Calculations on 14H-SiC (space group P3m1) (+2% (0001) biaxial strain) with GGA-PBE yield a (0001) out-of-plane strain of -0.387 %.
Calculations on Mn1 Ni1 O6 Pt2 (space group Pbam) with PBE+U yield a net magnetic moment μ of 0.00 μB per atom.
With mBJ, we obtain for Mg3Se2Te (space group P3m1) (-1.5% biaxial strain in the (0001) plane) a calculated min. direct gap of 2.767 eV.
With r2SCAN+D3(BJ), we obtain for Pd1 Pt1 S2 Te2 (space group Pm) (+0.8% (001) biaxial strain) an a of 4.892 angstrom, a length of lattice vector b of 3.845 angstrom, a length of lattice vector c of 6.602 angstrom, a D_calc of 8.303 g/cm3, an average nearest-neighbor distance of 2.526 angstrom and a distance from sulfur to the closest atom in its first coordination shell of 2.458 angstrom.
With GGA-PBE, we obtain for Li1 Na1 Nb2 O6 (space group R3) (at 3 GPa) a conduction-band effective mass of 1.29 m0.
Calculations on elpasolite Cs2LiYCl6 (space group Fm-3m) with WC (remark: doubtful) yield a hole eff. mass (directional harmonic avg.) of 1.436 m0.
As measured, CoF2 (P42/mnm) has a volume of 11.69 Å³/atom (diffraction). With MACE-MPA-0 (machine-learned potential), we obtain for rutile CoF2 a volume per atom of 12.4 Å³ per atom.
Experiment gives unstrained CrSi2 (C40, P6222) a density of 4910 kg/m³. Experiment gives unstrained CrSi2 (hexagonal, P6222) a = 4.422, c = 6.351 Å. Calculations on hexagonal CrSi2 (ε_[0001] = -1.2%, uniaxial) with GGA-PBEsol yield an a of 4.378 angstrom, a length of lattice vector c of 6.239 angstrom, a D_calc of 5.202 g/cm3, an average nearest-neighbor distance of 2.433 angstrom, a distance from silicon to the closest atom in its first coordination shell of 2.433 angstrom and a maximum first-shell Si–neighbour separation r_max of 2.529 angstrom.
With GFN1-xTB (tight binding), we obtain for C5 Ge3 Si6 Sn2 (space group P3m1) (remark: without LO-TO splitting) an ω_max(Γ) of 744 1/cm.
Calculations on O4 Si1 Ti1 (space group F-43m) with GGA-PBEsol yield a Voigt–Reuss–Hill shear modulus of 25.68 GPa, an E_Hill of 71.76 GPa, a second-order elastic constant C11 of 138.6 GPa, a second-order elastic constant C12 of 104.6 GPa and a second-order elastic constant C44 of 33.92 GPa.
Experimentally, unstrained PtNi3 (Cu3Au type, Pm-3m) has a saturation moment per atom of 0.415 μB (0 K, ordered state). With r²SCAN, we obtain for L12 PtNi3 (cell parameters taken from PtCu3) a net magnetic moment μ of 0.72 μB per atom.
When Ag3 Sb1 (phase not stated) is measured, the formation enthalpy is -0.0596 eV/atom (298 K). With LDA, we obtain for Ag3 Sb1 (space group Pm-3m) a formation energy per atom of 0.04 eV atom⁻¹.
Calculations on Al2 B1 P4 Sc1 (space group P3m1) with GGA-PBE yield a conduction-band effective mass of 0.25 m0.
When Co1 Fe3 (phase not stated) is measured, the saturation moment per atom is 2.5 μB (approximate peak value of Fe-Co alloys near this composition). Calculations on Co1 Fe3 (space group P4/mmm) with GGA-PBE yield a net magnetic moment μ of 2.30 μB per atom.
Calculations on Pd2AuLi (space group Fm-3m) with GGA-PBE (remark: doubtful: it includes the strain energy of another functional's geometry) yield a formation energy per atom of -0.23 eV atom⁻¹.
With LDA, we obtain for a sheet of ZrAsBr (+2.4% uniaxial strain in its plane, at right angles to a shortest lattice vector) an average nearest-neighbor distance of 2.657 angstrom, a separation of the outermost nuclei along the surface normal of 3.188 angstrom, a distance from zirconium to the closest atom in its first coordination shell of 2.573 angstrom, a maximum first-shell Zr–neighbour separation r_max of 2.859 angstrom and an in-plane lateral strain of -0.452 %.
Calculations on Ge2 Nb1 Ti1 (space group Cmmm) (at 10 GPa) with PBE+SOC yield a calculated band gap of 0.00 eV.
Calculations on Na2CoNiO4 (space group P-3m1) with GGA-PBEsol yield a net magnetic moment μ of 0.13 μB per atom.
Calculations on Mg1 O4 Zn3 (space group P3m1) with r²SCAN yield a conduction-band effective mass of 0.25 m0.
When unstrained Ti (P63/mmc) is measured, the volume is 17.66 Å³/atom (diffraction). With GGA-PBE, we obtain for alpha-Ti (space group P63/mmc) (+0.5% (0001) biaxial strain) a volume per atom of 17.4 Å³ per atom.
With AM05, we obtain for Bi3 La4 Sb1 (space group Pm-3m) a volume per atom of 35.0 Å³ per atom.
With rVV10, we obtain for Pb1 S2 Se2 W1 (space group Cm) a volume per atom of 25.5 Å³ per atom.
Calculations on Al2 P1 Sb1 (space group R3m) (-0.5% (10-10) biaxial strain) with GGA-PBEsol (remark: without LO-TO splitting) yield an ω_max(Γ) of 418 1/cm.
With GGA-PBE, we obtain for Al1 As3 Ga2 In3 P3 (space group P31m) a calculated band gap of 0.00 eV.
With GGA-PBE, we obtain for Al2 O6 Sr1 Zr1 (space group Imm2) (-0.8% (001) biaxial strain) a volume per atom of 10.5 Å³ per atom.
With r²SCAN, we obtain for Co1 O7 P2 Rb2 (space group Cc) a maximum site-projected spin moment of 2.670 μB.
Calculations on Sc4InAlN6 (space group Cm) with vdW-DF-cx yield a hole eff. mass (directional harmonic avg.) of 0.550 m0.
Calculations on La1 O6 Sc2 Y1 (space group P4/mmm) with GGA-PBEsol yield a D_calc of 5.362 g/cm3, an average nearest-neighbor distance of 2.158 angstrom, an a of 4.002 angstrom, a length of lattice vector c of 8.000 angstrom and an average Sc-site bond length (6 nearest neighbors) of 2.001 angstrom.
Calculations on Ge3 N8 Si3 (space group P-6) (ε_[0001] = -1%, uniaxial) with GGA-PBEsol yield a calculated band gap of 3.18 eV.
Calculations on CaZn3O4 (space group R3m) with MACE-MPA-0 (machine-learned potential) yield a volume per atom of 13.8 Å³ per atom.
With GGA-PBE, we obtain for Hf1 In1 Zr2 (space group Fm-3m) a D(E) averaged from about 0.2 eV below to about 0.2 eV above EF of 1.458 states/eV per atom and a Fermi velocity averaged over the Fermi surface of 2.278 10⁵ m/s.
With r2SCAN+D3(BJ), we obtain for Mo2 Nb1 Se8 W1 (space group Pmm2) a volume per atom of 20.8 Å³ per atom.